DFT (LDA) predicts that CuAgY [I4mm] has a formation energy of -0.25 eV/atom. rVV10 predicts that Rh3P3I5Cl [P31m] has an atomic volume of 25.7 Å³ per atom. GLLB-SC predicts that ordered Cd0.75Zn0.25Se0.25Te0.75 [Pmm2] has a calculated smallest direct gap of 1.281 eV. DFT-PBEsol gives BaPt2 [Fd-3m] (remark: doubtful: two programs disagree under PBEsol) a resistivity ρ at 300 K of 25.6 μΩ-cm. DFT-PBEsol predicts that LaNi [P21/m] has an atomic volume of 21.7 Å³ per atom. hybrid DFT (HSE06) predicts that Hg2Mg2CsAs3 [Pmmm] has a calculated smallest direct gap of 0.641 eV. DFT (r2SCAN) gives Ge7Si9 [R3m] a formation energy of 0.01 eV/atom. hybrid DFT (HSE06) gives ordered AlP0.125As0.875 [R3m] a calculated smallest direct gap of 2.836 eV. DFT-PBEsol predicts that Mg2Si [Fm-3m] (+1.2% uniaxial strain along [001]) has a total energy per atom referenced to zero strain of 1.029 meV per atom and a uniaxial stress (+ tensile, − compressive) of 1.312 GPa. DFT-PBEsol predicts that GaMoNbSc [P4mm] (+0.5% biaxial strain in the (110) plane) (remark: without LO-TO splitting) has an ω_max(Γ) of 266 cm^-1. DFT (r2SCAN) gives Pd2La2Si [Immm] a direction-averaged Drude plasma frequency of 2.658 eV and a directionally averaged resistivity–mean free path product of 32.67 10⁻¹⁶ Ω m². HSE03 predicts that InGeSb [R-3m] has an atomic volume of 31.2 Å³ per atom. DFT (r2SCAN) predicts that Pb4CdS4Se [R3m] has a calculated band gap of 0.84 eV. HSE06+D3(BJ) predicts that SnHfS2Te2 [P3m1] has a density of states N(E) averaged over approximately EF ± 0.2 eV of 0.147 states/eV per atom. MACE-MPA-0 (machine-learned potential) predicts that Hf2FeLiO6 [R3] (remark: without LO-TO splitting) has an ω_max(Γ) of 663 cm^-1. DFT (r2SCAN) predicts that tetragonal perovskite HfSrO3 (+3% biaxial strain in the (001) plane) has an atomic volume of 14.3 Å³ per atom. DFT (r2SCAN) predicts that chalcopyrite CuBSe2 [I-42d] (+0.5% biaxial strain in the (001) plane) has a lowest Γ-point phonon frequency excluding acoustic modes (imaginary reported as negative) of 77.00 cm^-1, a direction-averaged optical dielectric constant of 8.820 and a directionally averaged long-wavelength refractive index of 2.970. DFT (r2SCAN) predicts that In2AuPd [Fm-3m] has a density of states N(E) averaged over approximately EF ± 0.2 eV of 0.234 states/eV per atom and a Fermi velocity averaged over the Fermi surface of 11.88 10⁵ m/s. hybrid DFT (HSE06) predicts that ordered GaP0.6As0.2Sb0.2 [R3m] has a calculated smallest direct gap of 0.584 eV. As measured, BaO (Fm-3m) has a highest zone-centre phonon of 146 cm⁻¹ (infrared TO mode). DFT-PBEsol predicts that BaO [P4_2/mnm] (remark: without LO-TO splitting) has an ω_max(Γ) of 386 cm^-1. r2SCAN+D3(BJ) gives As2SSe2 [R-3m] (+3% biaxial strain in the (0001) plane, other dimensions held) a lowest Γ-point phonon frequency excluding acoustic modes (imaginary reported as negative) of -60.96 cm^-1. DFT (r2SCAN) predicts that CGe2Si2 [R3m] has a density of states N(E) averaged over approximately EF ± 0.2 eV of 0.113 states/eV per atom. DFT (r2SCAN) predicts that Y2LaCs3S6 [Cm] (on the lattice of Cs3LaSc2S6) (remark: without LO-TO splitting) has an ω_max(Γ) of 285 cm^-1. Experimentally, Mg0.5Zn0.5O (alloy, P63mc) has a band gap of 4.5 eV (film). hybrid DFT (HSE06) predicts that ordered Mg0.5Zn0.5O [P-3m1] has a calculated smallest direct gap of 3.723 eV.